Simulation summary

Formula  Symmetry  Case  Method  Remark  Result  experiment
Hf2ZrWC4  C2/m  -1.5% biaxial strain in the (100) plane  GGA-PBE  -  D(E) averaged from about 0.2 eV below to about 0.2 eV above E_F 0.291 states/eV per atom; E_strain 9.513 meV per atom; avg. in-plane stress (+ = tension) -8.809 GPa  -
AlN  Fm-3m  +2% uniaxial strain along [111]  revTPSS  -  frequency of the lowest Γ-point optical mode (negative values denote imaginary frequencies) 430.4 cm^-1  -
orthorhombic ordered Ba0.5Sr0.5ZrO3  Pmm2, orthorhombic  -  GGA-PBEsol  -  θ_D from the mean sound velocity 518.5 K  -
orthorhombic ordered InP0.25Sb0.75  Pmm2, orthorhombic  -  PET-MAD-S 1.6 (machine-learned potential)  -  formation energy -0.24 eV per atom  -
Be2Zn2S3Se  P3m1  -  GLLB-SC  -  hole effective mass (harmonic mean over directions) 0.444 m₀  -
wurtzite InN  P6_3mc, hexagonal  uniaxially strained by +2.4% along [0001]  PBEsol+D3(BJ)  -  calculated bandgap 0.00 eV  unstrained InN (P63mc): band gap 0.67 eV
AlIn4GaTe3Se3  -  sheet, -1.5% biaxial strain in its plane  r²SCAN  doubtful  hole effective mass (harmonic mean over directions) 3.151 m₀  -
4H-SiC  P6_3mc, hexagonal  +1.5% (0001) biaxial strain  GGA-PBE  -  frequency of the lowest Γ-point optical mode (negative values denote imaginary frequencies) 190.8 cm^-1; direction-averaged optical dielectric constant 7.199; static refractive index n(0) averaged over directions 2.683; optical anisotropy Δn (n_e − n_o) 0.028  SiC (4-layer polytype, P63mc): size of the birefringence 0.0543 (doped, at 584 nm, interference fringes in a prism); unstrained SiC (4H, P63mc): electronic permittivity 6.78 (along c), refractive index 2.7 (298 K)
alpha-SnO  -  -  LDA  -  frequency of the lowest Γ-point optical mode (negative values denote imaginary frequencies) 115.6 cm^-1  -
SnCdTe2  -  atomically thin sheet  r²SCAN  -  electron effective mass m* 0.32 m₀  -
monoclinic InGaO3  Cm, monoclinic  under uniaxial strain of +3% in the [001] direction, other dimensions fixed  LDA  -  calculated smallest valence-to-conduction band gap at the same k-point 1.016 eV  unstrained InGaO3 (β-Ga2O3 type, C2/m): band gap 3.3 eV (approximate)
orthorhombic Ga3PAs2  Imm2, orthorhombic  -  GGA-PBE  without LO-TO splitting  highest Γ-point phonon frequency 340 cm^-1  -